Compound	Symmetry	Case	Theory	Remark	Result	measured
xenotime ytterbium phosphate	-	-	r2SCAN+D4	with HSE06's ε∞	top Γ-point phonon frequency ν_max with the long-range dipole-dipole (LO-TO) correction 1218 cm⁻¹	-
mullite-type Bi2Fe4O9	-	-	r2SCAN+U	-	spin magnetic moment μ_S on the iron atom 3.95 Bohr magnetons; spin magnetic moment μ_S on the oxygen atom 0.18 Bohr magnetons	ordered moment = 3.52 μB (single crystal, for Fe, 15 K, single-crystal neutron diffraction)
LuCo3	R-3m	-	rVV10	-	cell volume per atom 14.2 Å^3/atom	-
kotoite-type magnesium orthoborate	-	-	RPBE	-	ion-clamped dielectric constant 2.86	-
spinel zinc ferrite	Fd-3m	-	PBE0	-	top Γ-point phonon frequency ν_max with the long-range dipole-dipole (LO-TO) correction 681 cm⁻¹	-
H-phase Ti2AlC	-	-	r2SCAN	-	longitudinal elastic wave velocity 8.78 km s⁻¹; v_T 5.53 km s⁻¹; T_Debye 754 K	longitudinal speed of sound = 8500 m/s (211 MAX phase), transverse speed of sound = 5.3 km/s (by ultrasonic pulse echo, on a polycrystal), Debye temperature = 741 K (211 MAX phase, from elastic constants)
α-magnesium	-	-	RPBE	-	elastic stiffness constant C33 61.7 GPa; elastic stiffness constant C44 17.1 GPa; elastic stiffness constant C66 16.8 GPa	C33 = 61.7 GPa (hexagonal, single crystal, 293 K, ultrasonic), C44 = 16.3 GPa (at room temperature, on a single crystal), C66 = 16.8 GPa ((C11-C12)/2 from experimental constants quoted from the AIP Handbook)
L12 CrPt3	Pm-3m	-	MACE-MPA-0 (a learned potential that was trained on PBE), at its own relaxed structure and not DFT's	-	E_f -0.26 eV per atom	-
B1 lanthanum monosulfide	-	-	revPBE	-	elastic stiffness constant C33 178 GPa; elastic stiffness constant C44 23.0 GPa; elastic stiffness constant C66 23.0 GPa	-
YNiAl	P-62m	-	r2SCAN0	-	a 6.967 Å; unit-cell parameter c 3.849 Å	a = 7.039 Å (single crystal, single-crystal X-ray diffraction)
stibnite (antimony sulfide)	-	-	optB88-vdW	-	longitudinal elastic wave velocity 3.30 km s⁻¹; v_T 1.83 km s⁻¹; T_Debye 199 K	Debye temperature = 310 K (orthorhombic)
6H-B Ba3NiSb2O9	-	using the r2SCAN+U-optimized structure	PBEsol+U	on the structure from r²SCAN+U	ion-clamped dielectric constant 4.78	-